| Formula | Symmetry | Case | Theory | Result | lab value |
|---|---|---|---|---|---|
| NaHSe | Ama2 | - | r2SCAN+rVV10 | atomic volume 24 Å³/atom | - |
| RbLuHfO₄ | Pmc2₁ | compare: mixture | RPBE | volume V from the Hammer–Hansen–Nørskov functional (RPBE) 15.19 Å³/atom; RPBE formation energy -2.838 eV atom⁻¹ | - |
| CrSiO3(OH) | Pm | - | r2SCAN+U | magnetization M 0.0 Bohr magnetons per atom | - |
| TaNbTe | P4/nmm | - | r2SCAN+rVV10 | atomic volume 22 Å³/atom | - |
| Gd₂TeS₂ | Immm | - | r2SCAN | theoretical E_g (direct) 2.31 eV | - |
| Li₂CrO₃ | C2/m | - | r2SCAN | atomic volume 8 Å³/atom | - |
| ZnHfF6 | Fm-3m | - | PBE | atomic volume 17 Å³/atom | - |
| BaCa(CO₃)₂ | P1̄ | - | r2SCAN | atomic volume 14 Å³/atom | BaCa(CO3)2 (P21): volume 13.45 Å³/atom (diffraction) |
| KMgP | P4/nmm | - | r2SCAN | atomic volume 25 Å³/atom | - |
| Rb₂Na₃(N₃)₅ | C2/m | - | r2SCAN | atomic volume 17 Å³/atom | - |
| Ba₂B₆O₁₁ | Pnn2 | - | r2SCAN | formation energy from the elements -2.7 eV atom⁻¹ | - |
| Lu₆AgC₂Bi | R3̄m | - | r2SCAN | magnetization M 0.0 Bohr magnetons per atom | - |
| Fe₇Pt | Im3̄m | transition: Curie | PBE linear response | θ_CW (linear response) 1635 K; linear-response magnon bandwidth W 746 meV | - |
| BaRhSi | P2₁3 | - | optB86b-vdW | magnetization M 0.0 Bohr magnetons per atom | - |
| BaLaLuBe₂O₆ | Cm | - | r2SCAN | formation energy from the elements -3.3 eV atom⁻¹ | - |
| V5Re2B8 | Immm | - | PBE | bulk elastic modulus 303 GPa | - |